PtSeTe, sheet, two layers, parallel, Te over Se; PBE+D3(BJ); lattice constant a 3.848 Å; mean distance to the nearest neighbour 2.596 Å; height between the outermost atoms 9.056 Å; spacing of the two layers' centres 6.328 Å
TiSe₂, two-dimensional crystal; PBE+D3(BJ); lattice constant a 3.480 Å; mean distance to the nearest neighbour 2.549 Å; height between the outermost atoms 3.137 Å
Ge₂SbScSe₅, two-dimensional crystal, untwisted bilayer, Se over a subsurface Se site of the other layer; rev-vdW-DF2; lattice constant a 3.965 Å; mean distance to the nearest neighbour 2.759 Å; height between the outermost atoms 29.22 Å; spacing of the two layers' centres 16.09 Å
Ge2P2Te, sheet, two layers, turned 180°, P over P; PBE+D3(BJ); lattice constant a 3.603 Å; mean distance to the nearest neighbour 2.383 Å; height between the outermost atoms 19.01 Å; spacing of the two layers' centres 10.86 Å
half-Heusler ZnNiSb; DFT-PBEsol; lattice constant a 5.856 Å; density 8.131 g/cm³; mean distance to the nearest neighbour 2.536 Å; mean distance from Ni to its 8 nearest neighbours 2.536 Å
MoTe2, sheet, two layers, parallel, Te over Mo; rev-vdW-DF2; lattice constant a 3.544 Å; mean distance to the nearest neighbour 2.732 Å; height between the outermost atoms 10.72 Å; spacing of the two layers' centres 7.105 Å
monoclinic Zn₄S₂SeTe [Pm, #6]; DFT-PBE; lattice constant a 6.606 Å; lattice constant b 4.031 Å; lattice constant c 6.974 Å; density 4.759 g/cm³; mean distance to the nearest neighbour 2.417 Å; β of the conventional cell 90.05 °
tetragonal Eu₂SeTe [P4/mmm, #123]; DFT-PBEsol; lattice constant a 4.373 Å; lattice constant c 6.189 Å; density 7.163 g/cm³; mean distance to the nearest neighbour 3.092 Å; mean distance from Se to its 6 nearest neighbours 3.093 Å
CdI₂, two-dimensional crystal, 2L, parallel orientation, I eclipsing I; PBE+D3(BJ); lattice constant a 4.235 Å; mean distance to the nearest neighbour 3.003 Å; height between the outermost atoms 11.10 Å; spacing of the two layers' centres 7.612 Å
trigonal TiTaCN [P3m1, #156]; DFT-PBE; lattice constant a 3.061 Å; lattice constant c 5.397 Å; density 9.664 g/cm³; mean distance to the nearest neighbour 2.211 Å; mean distance from Ti to its 6 nearest neighbours 2.206 Å
cubic TiBaO₃ [Pm3̄m, #221]; DFT-PBEsol; lattice constant a 3.982 Å; density 6.133 g/cm³; mean distance to the nearest neighbour 2.156 Å; mean distance from Ba to its 12 nearest neighbours 2.816 Å; vs experiment: a = 4.035 Å (298 K, diffraction), density = 6.02 g/cm³ (cubic)
Sb₂Se₃, two-dimensional crystal; PBE+D3(BJ); lattice constant a 4.005 Å; mean distance to the nearest neighbour 2.831 Å; height between the outermost atoms 6.894 Å